Calculated properties

Task: estimate the LDA result for MnCo5Sb (P4/mmm).
Answer: calculated band gap 0.00 eV

Task: estimate the HSE06 result for SnPTe3 (P21/m).
Answer: calculated band gap 0.00 eV

Q: What does PBEsol give for Na2MgZrSeS3 (Pm)?
A: The calculated band gap is 0.82 eV.

Q: What does GW (G0W0@r2SCAN) give for TlNiAlF6 (P312) (+3.6% biaxial strain in the (0001) plane, other dimensions held) (remark: doubtful: the step to a band edge, which was taken from another method's bands, may not hold here)?
A: The calculated band gap is 7.82 eV.

Q: What does HSE06 give for Sc4SiGeO10 (I-4m2) (sheared by +3% between the [110] and [001] axes)?
A: The calculated band gap is 4.59 eV.

Q: What does LDA give for Ti3ZrS3Se5 (Cm)?
A: The calculated band gap is 0.00 eV.

Q: What does HSE06 give for SnGeSi8 (Imm2)?
A: The calculated band gap is 0.82 eV.

Task: estimate the HSE06 result for Hf2SnO (Fdd2) (at 2 GPa).
Answer: calculated band gap 0.00 eV

Task: estimate the HSE12s result for Ta2Re4W (C2/m).
Answer: calculated band gap 0.00 eV

Q: What does MGGAC give for TeAsBr (C2/m) (on the lattice of TeAsI)?
A: The calculated band gap is 0.93 eV.

Task: estimate the r2SCAN result for ZrSiC2 (P3m1) (-1.5% biaxial strain in the (0001) plane).
Answer: calculated band gap 0.42 eV

Task: estimate the HSE06 result for Pd4B (R-3m).
Answer: calculated band gap 0.00 eV

Q: What does LDA give for WNiGa (Cmmm)?
A: The calculated band gap is 0.00 eV.

Task: estimate the HSE06 result for Mg2RuH6 (Fm-3m) (uniaxial strain ∥ [111]: +1%).
Answer: calculated band gap 4.55 eV

Q: What does r2SCAN give for Sc6Zn6SnSi2 (C2/m)?
A: The calculated band gap is 0.00 eV.

Task: estimate the WC result for LiMgSc8Au2Zn4 (P2/m).
Answer: calculated band gap 0.00 eV

Task: estimate the PBEsol result for CuFe2IO6 (R3) (remark: not the ground state; doubtful: the gap is so narrow that the bands may be crossed or inverted).
Answer: calculated band gap 0.13 eV

Task: estimate the mBEEF result for TaTiMoPd (P4mm) (lattice fixed to that of HfTiMoPd).
Answer: calculated band gap 0.00 eV

Q: What does HSE06 give for Hf2Zr2SSe7 (P3m1) ((0001) biaxial strain, ε = +3%)?
A: The calculated band gap is 1.17 eV.

Q: What does AM05+SOC give for MgMnSi (P4/nmm) (-1.2% uniaxial strain along [001])?
A: The calculated band gap is 0.00 eV.

Q: What does HSE06 give for Ag15P4S16Cl3 (I-43d) (+1.5% biaxial strain in the (110) plane)?
A: The calculated band gap is 2.45 eV.

Q: What does r2SCAN give for pyrite-type zinc dioxide?
A: The calculated band gap is 2.79 eV.
Measurements on ZnO2 (Pa-3) find a band gap of 4.5 eV (nanostructure, optical measurement).

Task: estimate the HSE06 result for Cs2GeBr4 (I4/mmm).
Answer: calculated band gap 1.83 eV

Task: estimate the BEEF-vdW result for Hf3Ni4 (I4/mmm).
Answer: calculated band gap 0.00 eV